According to r2SCAN+D3(BJ)-ATM+SOC, La2Mg3Ba in P4/mmm, tetragonal (-3% [110] uniaxial strain) has a volume of 33.4 Å³ per atom.
At the rVV10 level, PtSn2Se6 in P-31m, trigonal shows a volume of 25.7 Å³ per atom.
According to TM, Li3Te in Pm-3m, cubic (cell parameters taken from Ag3Te) has a density of states within about 0.2 eV of the Fermi level of 0.181 states/eV per atom.
At the r²SCAN level, LaAu2Si2 in I4/mmm shows a lowest optical phonon at the zone centre (negative if imaginary) of 57.80 cm⁻¹.
At the PET-OMat-S+D3(BJ) (machine-learned potential) level, 4H-gallium(II) selenide (+2% [1-100] uniaxial strain) shows an energy relative to the unstrained cell of 2.486 meV/atom and a uniaxial stress, positive in tension of 1.613 GPa.
At the r2SCAN+D3(BJ) level, WSTe in P-3m1, trigonal (biaxial ε∥ = +1.6%, (0001) plane) shows a lattice constant a of 3.398 Å, a lattice constant c of 13.23 Å, a density of 8.625 g/cm³, a mean distance to the nearest neighbour of 2.533 Å, a shortest distance from Te to its first shell of neighbours of 2.713 Å and a longest distance from Te to its first shell of neighbours of 2.713 Å.
At the r²SCAN level, MgV2O6 (magnesium metavanadate) in C2/m, monoclinic (remark: doubtful: the cells may differ in a second way, such as a distortion that only some of them made, so their differences needn't come from the stated change) shows a volume of 13.0 Å³ per atom. In experiments on it, the volume is 11.28 Å³/atom (diffraction).
According to evGW@r2SCAN, Ga2AgPSe2 in I-4m2, tetragonal has a calculated band gap of 1.50 eV.
According to r²SCAN, α-AgGaO2 in R-3m (-3% uniaxial strain along [0001]) has an energy relative to the unstrained cell of 14.55 meV/atom and a uniaxial stress, positive in tension of -12.99 GPa.
According to GGA-PBEsol, BaBTe3 in P1, triclinic has a formation energy of -0.47 eV per atom.
According to r²SCAN, CdPb4S5 in R-3m, rhombohedral has a hole mass (harmonic mean over directions) of 0.258 m_e.
According to LDA+SOC, Li2TlPO4 in I-42m has a volume of 11.8 Å³ per atom.
According to LDA, Li3KO2 in Pn-3m, cubic has a volume of 12.4 Å³ per atom.
According to HSE, CaPbC4N4S4 in C2 has a calculated band gap of 3.78 eV.
At the GGA-PBEsol level, AlSc3Si2 in Immm, orthorhombic (+3.38% [100]/[010] shear strain) shows a lowest optical phonon at the zone centre (negative if imaginary) of 147.8 cm⁻¹.
According to r2SCAN+SOC, AlIn2MgSr in I-4m2, tetragonal has a volume of 26.2 Å³ per atom.